First-principles data

formula, space group, system, method, remark, result, experimental value
Cd2TeS, P-4m2, -, PET-MAD-S 1.6 (machine-learned potential), -, average volume per atom 30.0 Å3/atom, -
SnGe5Si2, P3m1, "neutral germanium vacancy (V_Ge) (site 2 of 5), 32-atom supercell, elemental reference states", r2SCAN, doubtful: it includes the strain energy of another functional's geometry, formation energy 2.68 eV, -
NiAg3(111) slab, Pm-3m, 6.9 Å thick layer, PBEsol, -, calculated E_gap 0.00 eV, -
Sc2TiSiO7, Cm, "(010) surface, 8.7 Å film", PBEsol, -, ionization potential 6.40 eV, -
Ga3AlN4, Cm, -, SevenNet-l3i5+D3(BJ) (machine-learned potential), -, ΔH_f -0.84 eV atom⁻¹, -
Sc6Ga2AlInN10, Amm2, -, r2SCAN, -, electron effective mass m* 0.31 mₑ, -
SnGeO4(100) slab, Cmmm, 12.9 Å thick layer, TPSS, doubtful: it includes the strain energy of another functional's geometry, surface energy per unit area 1.06 J/m², -
NaLi3V4O12, C2, -, PBE, -, ΔH_f -2.35 eV atom⁻¹, -
SiC7, P-42m, "neutral Si vacancy, under +0.8% of biaxial strain in the (001) plane, 32-atom cell, C-rich", vdW-DF-cx, doubtful: it includes the strain energy of another functional's geometry, formation energy 8.10 eV, -
Sc4Al3GaO12, R3, -, PBE, doubtful, m_h* (harmonic average over directions) 1.944 mₑ, -
H-LaBO3, P21/m, "(010) surface, 7.7 Å film", CHGNet 0.3.0 (machine-learned potential), -, surface energy per unit area 0.80 J/m², -
LaYTa2O8, P2, "neutral O vacancy (site 4 of 4), 24-atom cell", PBE, -, average displacement of first-nearest-neighbor atoms away from the defect site -0.035 Å; largest displacement of a host atom 0.161 Å, -
RuIr, P4/mmm, "neutral iridium vacancy (V_Ir), calculated in a cell of 32 atoms", PBEsol, -, average displacement of first-nearest-neighbor atoms away from the defect site -0.025 Å; largest displacement of a host atom 0.034 Å, -
In3AlN4, Pmmm, -, PBEsol0, -, calculated E_gap 1.93 eV, -
Zr2TaC3, P-3m1, "neutral carbon vacancy (V_C) (next to 3 Ta and 3 Zr), calculated in a cell of 24 atoms", r2SCAN, -, average displacement of first-nearest-neighbor atoms away from the defect site 0.075 Å; largest displacement of a host atom 0.096 Å, -
GaAl4P5, I-4, "(100) surface, 17.3 Å film", PBEsol, -, electron affinity χ 4.72 eV, -
In2Ga4Al6As3P9, P1, -, HSEsol, -, calculated E_gap 1.99 eV, -
Mg2HgZn2Te5(11-20) slab, R3m, 9.0 Å thick layer, PBEsol+D3(BJ), -, surface energy per unit area 0.55 J/m², -
Cd5STe4, Cm, -, r2SCAN, -, a-axis length 7.871 Å; b 4.544 Å; lattice parameter c 18.74 Å, -
Ge2SSe, Pmc21, "2D sheet, 1-layer", r2SCAN, -, calculated E_gap 1.67 eV, "bulk Ge2SSe (alloy, Pnma): band gap = 1.28 eV (optical absorption)"
hexagonal sodium antimonide(0001) slab, P63/mmc, 14.2 Å thick layer, PBEsol, -, surface energy per unit area 0.28 J/m², -
aluminum bromide, C2/m, "2D sheet, 1-layer", r2SCAN+rVV10, -, ionization potential 7.39 eV, -
Pb4CdTe5, I4/m, -, PET-OMAD-S (machine-learned potential), -, average volume per atom 32.1 Å3/atom, -
zirconium nitride, -, "slab cut parallel to the (10-10) plane, thickness ~8 Å, Hf replacing the outermost Zr atoms", PBEsol, -, calculated E_gap 0.00 eV, -
Zr4C3N, Pm-3m, -, PBEsol, -, ΔH_f -1.23 eV atom⁻¹, -
SnSi2Ge3, P3m1, -, PET-OMAD-S (machine-learned potential), without LO-TO splitting, ω_max(Γ) 438 1/cm, -
Sn2GeTe3Se3, -, 2D sheet, HSE06+D3(BJ), -, calculated E_gap 0.00 eV, -
PdAu(10-10) slab, R-3m, 4.9 Å thick layer, PBEsol, -, surface energy per unit area 1.58 J/m², -
lithium antimonide, Pm-3m, "neutral lithium on the antimony site (Li_Sb), 32-site supercell, μ_Li at the Li-rich limit", MACE-MPA-0 (machine-learned potential), -, formation energy -0.89 eV, -
ScCu2InO4, P-3m1, "neutral copper on the indium site (Cu_In), biaxially strained by -1% in the (0001) plane, cell of 32 atoms", PBEsol, -, average displacement of first-nearest-neighbor atoms away from the defect site -0.087 Å; largest displacement of a host atom 0.135 Å, -
stishovite (silica), -, "(100)-oriented surface, 16.9 Å thick layer", LDA, -, electron affinity χ 4.30 eV, SiO2 (phase not stated): electron affinity = 0.9 eV
NaBiSO, I41md, -, MACE-MPA-0 (machine-learned potential), -, ΔH_f -1.00 eV atom⁻¹, -